DFT results

## zinc vanadium oxide (Zn17V6O32) (P-1, no. 2)
a learned potential, Reuss's bound at 300 K, on a structure that the potential relaxed and DFT didn't results
Reuss bulk modulus at 300 K from a machine-learning interatomic potential: 127 GPa

## Cs3In2Br9 (P63/mmc)
HSE06 results
computed VBM–CBM gap: 3.4 eV

## sodium magnesium chromium oxide (Na4MgCr3O12) (I-4, no. 82)
r2SCAN results
net magnetic moment μ: 0.0 Bohr magnetons per atom

## intermetallic CaMg5Pd2 (Amm2, no. 38), wavelength: 532, thickness: 10
PBEsol, for the best-conducting or the mean polarisation results
energy of the first plasmon for the polarisation of highest conductivity or averaged over polarisations: 9.46 eV

## CdCaB8O14 (Pm, no. 6)
r2SCAN results
ΔEf: -2.6 eV atom⁻¹

## KIO2F2 (Pca21, no. 29)
r2SCAN results
ΔEf: -1.6 eV atom⁻¹
lab value: formation enthalpy = -876.6 kJ/mol (single crystal, 298 K)

## intermetallic CaNiZn2 (Cmcm, no. 63)
r2SCAN results
net magnetic moment μ: 0.0 Bohr magnetons per atom

## gadolinium zirconium hydride (GdZrH4) (P4/mmm, no. 123)
r2SCAN results
computed VBM–CBM gap: 0.0 eV

## mercury tantalum sulfide (HgTaS2) (P-6m2, no. 187)
r2SCAN with spin-orbit coupling results
r2SCAN mean spin splitting at EF: 142 meV

## strontium hafnium nitride (SrHfN2) (P63/mmc, no. 194)
r2SCAN+rVV10 results
remark: without LO-TO splitting
highest Γ-point phonon frequency: 627 1/cm

## KScSe2 (R-3m)
PBEsol results
density: 3.98 g/cm^3

## 1T-TiTe2 (P-3m1)
r2SCAN results
electron-phonon resistivity at 300 K: 88 micro-ohm cm
lab value: resistivity = 439 μΩ cm (single crystal, 295 K)

## NaRbSiO3 (P21, no. 4)
r2SCAN results
minimum principal piezoelectric strain coefficient for a field along the polar axis: -5.6 pC/N
largest shear piezoelectric strain constant: 17.9 pC/N
maximum thickness-shear mode (TSM) coupling k²: 7.0 %

## Li2SeCl6 (P-31m, no. 162)
HSE06 results
computed smallest direct band-gap energy Eg,dir: 3.61 eV

## cubic TlI
r2SCAN+rVV10 results
mean atomic volume: 37 Å3/atom
lab value: volume = 36.99 Å³/atom (diffraction)

## MgNi3C (Pm-3m)
r2SCAN results
mean atomic volume: 11 Å3/atom